Formula, Symmetry, System, Functional, Remark, Result, lab value
Cu₂CdPbSeS₃, P1, -, DFT-r2SCAN, -, theoretical density 5.642 g/cm³; average nearest-neighbor distance ⟨dNN⟩ 2.376 Å; unit-cell edge length a 5.673 Å; cell parameter along the b axis 5.679 Å; c-axis length 6.936 Å; mean Pb-site bond distance (CN = 4) 2.652 Å, -
Ga₂Al₄P₅As, P3m1, -, GFN1-xTB (tight binding), -, atomic volume 21.8 Å³ per atom, -
ordered MgSe₀.₂₅S₀.₂₅Te₀.₅, P1, -, DFT-PBEsol, -, relative energy E_rel (reference: I-4 ordering) 13.67 meV per atom, -
Nb2Ge, I4/mcm, -, PET-MAD-S 1.6 (machine-learned potential), -, atomic volume 17.0 Å³ per atom, -
β-tin monosulfide, Cmcm, "biaxial ε∥ = -1%, (010) plane", DFT-r2SCAN, -, energy relative to the unstrained structure 1.966 meV per atom; average in-plane stress (tensile positive) -1.230 GPa, -
Pb2ZrO2Se2, I4/mmm, "+3% uniaxial strain along [110], other dimensions held", DFT-PBEsol, -, electron effective mass 0.26 m₀, -
C₂₆H₁₇F₂NO₄, P-1, at a pressure of 2 GPa, rVV10, -, atomic volume 8.8 Å³ per atom, "C26H17F2NO4 (P-1) at ambient pressure: volume 10.11 Å³/atom (173 K, diffraction)"
Au2Cu, Cmcm, +2% biaxial strain in the (001) plane, DFT-r2SCAN, -, atomic volume 15.9 Å³ per atom, -
beta-Cr2N, P-31m, +3% uniaxial strain along [1-100], r2SCAN-L, -, atomic volume 9.7 Å³ per atom, unstrained Cr2N (P-31m): volume 9.97 Å³/atom (diffraction)
C₁₈H₁₀F₃NO₆S₄, P-1, at a pressure of 1 GPa, HSE06+D3(BJ), doubtful: the cell isn't fully relaxed, atomic volume 10.9 Å³ per atom, "C18H10F3NO6S4 (P-1) at ambient pressure: volume 11.74 Å³/atom (300 K, diffraction)"
HfNiAgAl, F-43m, -, DFT-PBEsol, -, DOS within ~0.2 eV of EF 0.476 states/eV per atom; mean magnitude of the group velocity on the Fermi surface 3.116 10⁵ m/s, -
Pd₄Si, P4/nmm, -, PET-MAD-S 1.6 (machine-learned potential), -, atomic volume 15.1 Å³ per atom, -
Y₃Ag₄Al₂, C2/m, -, DFT-PBEsol, -, DOS within ~0.2 eV of EF 0.649 states/eV per atom, -
LaZnGe, P6₃/mmc, -, DFT-r2SCAN, -, atomic volume 23.1 Å³ per atom, -
UNiSb2, P4/nmm, -, DFT-r2SCAN, not the ground state; doubtful, atomic volume 22.3 Å³ per atom, -
LiCu₂SbS₄, I-42m, -, PET-MAD-S 1.6 (machine-learned potential), -, formation energy -0.57 eV/atom, -
chalcopyrite CdSiAs2, I-42d, -2.25% biaxial strain in the (100) plane, DFT-HSE06, -, atomic volume 23.4 Å³ per atom, -
MgTaRuIr, F-43m, -, DFT-PBEsol, -, formation energy -0.52 eV/atom, -
Ta3VMoC5, Cm, -, DFT-r2SCAN, -, DOS within ~0.2 eV of EF 0.366 states/eV per atom, -
CaMg2Hf9P3, P-3m1, -, DFT-PBEsol, -, atomic volume 22.6 Å³ per atom, -
MgRhSi2, P21/m, -, DFT (LDA), doubtful: it includes the strain energy of another functional's geometry, formation energy -0.52 eV/atom, -
Hf₆CoS₂, P-62m, -, DFT-PBEsol, -, lowest zone-center optical phonon frequency (negative if imaginary) 79.41 cm-1, -
rutile tin dioxide, P4₂/mnm, "biaxial ε∥ = -3%, (100) plane", DFT-HSE06, -, atomic volume 11.7 Å³ per atom, unstrained SnO2 (P42/mnm): volume 11.91 Å³/atom (diffraction)
Ga2Al2As3Sb, P3m1, -, DFT-r2SCAN, -, electron effective mass 0.09 m₀, -